First-principles data

HSE06@PBE predicts that Bi1 K1 Te2 (space group No. 166) has a computed bandgap energy of 1.6 eV.

r2SCAN meta-GGA gives calcite LuBO3 (space group R-3c) a mean atomic volume of 11 Å^3/atom. Experiment gives it a volume of 11.31 Å³/atom (diffraction).

DFT (PBEsol) gives rhombohedral Al4C3 (space group R-3m) (+3% biaxial strain in the (0001) plane) an energy relative to the unstrained structure of 25.74 meV/atom and a mean in-plane stress σ$_{∥}$ (positive = tensile) of 11.28 GPa.

DFT (PBE) predicts that In5BN6 (space group Cm) (remark: without LO-TO splitting) has a highest optical phonon frequency at Γ of 660 cm^-1.

PBE+U predicts that Eu1 Ni2 Pb1 Sn3 (space group No. 62) has a ΔE$_{f}$ of -0.3 eV/atom.

TPSS predicts that C (space group No. 227) has a computed bandgap energy of 4.3 eV. When C (Fd-3m) is measured, the band gap is 5.4 eV (diamond, 298 K).

EAM (force field) gives Co3 Fe2 Ni3 (space group No. 99) a mean atomic volume of 11 Å^3/atom.

DFT (PBE) predicts that La2 O3 (space group No. 206) (on the lattice of Y2O3) has a computed bandgap energy of 3.5 eV. As measured, unstrained La2 O3 (P-3m1) has a band gap of 5.4 eV (single crystal, optical absorption edge).

DFT-LDA predicts that Al1 La1 O3 (space group No. 74) (-2% biaxial strain in the (001) plane) has a directionally averaged hole effective mass (harmonic mean) of 0.965 mₑ.

DFT (PBE) gives Ga2 Na2 S3 Se1 (space group No. 6) a mean bond length between the Na site and its 4 nearest neighbours of 2.910 angstrom.

r2SCAN+rVV10 predicts that CoPt2NiAl4 (space group I4mm) (remark: doubtful: it includes the strain energy of another functional's geometry) has a ΔE$_{f}$ of -0.8 eV/atom.

DFT (PBEsol) predicts that Pb1 S1 Se1 Sn1 (space group No. 160) (-1% biaxial strain in the (0001) plane) has a perpendicular strain ε$_{⊥}$ along the (0001) normal of 1.085 %.

r2SCAN meta-GGA gives ordered In$_{0.5}$Al$_{0.5}$N (space group No. 156) (-1.5% uniaxial strain along [0001]) an electron effective mass m* of 0.18 mₑ.

r2SCAN meta-GGA predicts that K1 Ni1 P1 S4 (space group No. 136) (+3% biaxial strain in the (001) plane, other dimensions held) has an energy relative to the unstrained structure of 9.676 meV/atom and a mean in-plane stress σ$_{∥}$ (positive = tensile) of 1.989 GPa.

HSE06 hybrid DFT predicts that Ga1 O4 Y1 Zn1 (space group No. 160) has a computed smallest direct gap of 4.243 eV.

DFT (PBE) predicts that Au2 Cu2 In1 (space group No. 156) has a N(E) within ~0.2 eV of E$_{F}$ of 0.289 states/eV per atom.

r2SCAN meta-GGA predicts that C3 Ta2 V1 (space group No. 139) (+1.5% biaxial strain in the (001) plane, other dimensions held) has a computed bandgap energy of 0.0 eV.

DFT (PBE) gives ordered Ge$_{2.5}$Si$_{0.5}$N$_{4}$ (space group No. 6) (+1% uniaxial strain along [001]) an electron effective mass m* of 0.27 mₑ.

HSE06 hybrid DFT predicts that Co1 Cu1 H4 O4 (space group No. 2) has a computed bandgap energy of 3.1 eV.

DFT (PBEsol) gives Mn1 Pb1 (space group No. 198) a net magnetization of 1.5 μB/atom.

DFT-LDA gives SnGeTe2 (space group Cm) a computed smallest direct gap of 0.276 eV.

rVV10 predicts that Hf1 Pt1 S4 (space group No. 10) (+2.4% biaxial strain in the (100) plane, other dimensions held) has a computed bandgap energy of 0.6 eV.

MACE-MPA-0 (machine-learned potential) gives Ba3 O9 Pb2 Zr1 (space group No. 123) a minimum optical phonon frequency ω$_{min}$ at the Γ point (imaginary modes negative) of 48.32 cm^-1.

DFT (PBEsol) gives Hf1 O6 Zr2 (space group No. 139) (at 6 GPa) a computed smallest direct gap of 3.570 eV.